V2NAs (space group P63/mmc), (11-20) surface, 6.1 Å film by DFT (PBEsol) => work function φ 4.40 eV
MgNi$_{5}$ (space group Cmmm, no. 65), (1 0 0) surface plane, 10.7 Å slab by r2SCAN+rVV10 => E$_{surf}$ 2.38 J/m^2
PbSnTe$_{2}$ (space group Pmma, no. 51), neutral tin on the lead site, 32-atom host supercell by rMS-RPBEl => density of states within about 0.4 eV of the Fermi energy 0.186 states/eV per atom
VTa$_{4}$NbC$_{6}$ (space group P3m1, no. 156), manganese at the vanadium position, 1-in-4 replacement by DFT (PBEsol) => density of states within about 0.4 eV of the Fermi energy 0.371 states/eV per atom, spin polarization near the Fermi level 6.05 %, net μ$_{spin}$ per cell 2.475 μ_B, maximum local spin moment 1.919 μ_B
Ti$_{3}$GeN (space group Cmcm, no. 63), neutral nitrogen self-interstitial, pure-element reservoirs, 30-atom supercell by HSE06 hybrid DFT (remark: doubtful: it includes the strain energy of another functional's geometry) => defect formation enthalpy ΔH$_{f}$ 0.21 eV
Ru$_{4}$Rh$_{3}$ (space group P6$_{3}$/m, no. 176), (0001) surface plane, 8.5 Å slab by DFT (PBEsol) => work function φ 5.25 eV
CsRbMgSn (space group Amm2, no. 38), antimony at the tin position (site 1 of 2), 1-in-8 replacement by HSE06 hybrid DFT (remark: doubtful) => net μ$_{spin}$ per cell 1 μ_B
Co$_{2}$S$_{25}$ (space group P1, no. 1), large pair separation by PET-OMat-S (machine-learned potential) (remark: doubtful: it includes the strain energy of another functional's geometry) => pair interaction energy (negative = attractive) -1.001 eV
Pd$_{5}$Au$_{2}$Cu (space group Pbam, no. 55) by r2SCAN meta-GGA => unit cell dimension a 5.589 Å, unit cell dimension b 11.15 Å, unit-cell edge length c 3.891 Å
platinum (space group I4/mmm, no. 139), (1 1 0) surface plane, 16.6 Å slab by HSE06 hybrid DFT => work function φ 5.69 eV [lab value: Pt (Fm-3m): work function = 5.4 eV ((110) face)]
B$_{5}$As$_{3}$Sb$_{2}$ (space group C2, no. 5) by TM => direction-averaged hole mass m$_{h}$ (harmonic mean) 0.230 m_e
Mo$_{2}$Re$_{2}$S$_{7}$Se (space group Pm, no. 6), neutral sulfur monovacancy (site 1 of 7), pure-element reservoirs, 24-atom supercell by r2SCAN+D3(BJ) => defect formation enthalpy ΔH$_{f}$ 1.76 eV
super-Cmcm indium(III) antimonide, yttrium at the indium position (site 1 of 2), 1-in-12 replacement by DFT-LDA (remark: doubtful: it includes the strain energy of another functional's geometry) => energy of substitution -1.88 eV
M-type GdTaO4 (space group C2/c), Zr substituting for Gd, 1 in 4 by r2SCAN meta-GGA => energy of substitution 2.25 eV
Ca$_{2}$GaAl (space group Cmcm, no. 63), neutral gallium on the aluminum site, 32-atom host supercell by r2SCAN+D4 => density of states within about 0.4 eV of the Fermi energy 0.553 states/eV per atom
In$_{3}$GaAl$_{4}$P$_{8}$ (space group Pm, no. 6), neutral phosphorus monovacancy (site 3 of 8), 32-atom host supercell by r2SCAN meta-GGA => mean radial displacement of the defect's first coordination shell (positive outward) -0.097 Å, largest host-atom relaxation distance 0.430 Å
SnSi5Ge6 (space group P2), neutral Si interstitial, 24-atom cell, from the pure elements by DFT (PBEsol) => defect formation enthalpy ΔH$_{f}$ 3.13 eV
Ca$_{6}$Zn$_{5}$Sn (space group Immm, no. 71) by AM05 => atomic volume 24.1 A^3/atom
Nb$_{6}$WAl (space group Pm$\bar{3}$, no. 200), cadmium at the aluminum position, 1-in-4 replacement by DFT-LDA => density of states within about 0.4 eV of the Fermi energy 0.872 states/eV per atom
LaCoN$_{3}$ (space group C2/m, no. 12), (0 1 0) surface plane, 4.0 Å slab by HISS => calculated lowest direct band-gap energy E$_{dir}$ 1.886 eV
NiAg$_{2}$CuO$_{4}$ (space group P2/m, no. 10), iron at the nickel position, 1-in-4 replacement by DFT (PBEsol) (remark: doubtful) => energy of substitution -1.45 eV
Fe$_{2}$Co$_{2}$Al$_{7}$ (space group C2/m, no. 12), (1 0 0) surface plane, 8.9 Å slab by HSE03 (remark: doubtful: it includes the strain energy of another functional's geometry) => E$_{surf}$ 1.88 J/m^2
2H-vanadium(IV) selenide, isolated sheet, 3-layer-thick film by HLE17 => density of states within about 0.2 eV of the Fermi energy 0.208 states/eV per atom, spin polarization near the Fermi level 98.95 %, maximum local spin moment 1.795 μ_B
Sc$_{3}$PdAl$_{3}$Si$_{2}$ (space group P$\bar{6}$2m, no. 189) by WC => density of states within about 0.2 eV of the Fermi energy 0.417 states/eV per atom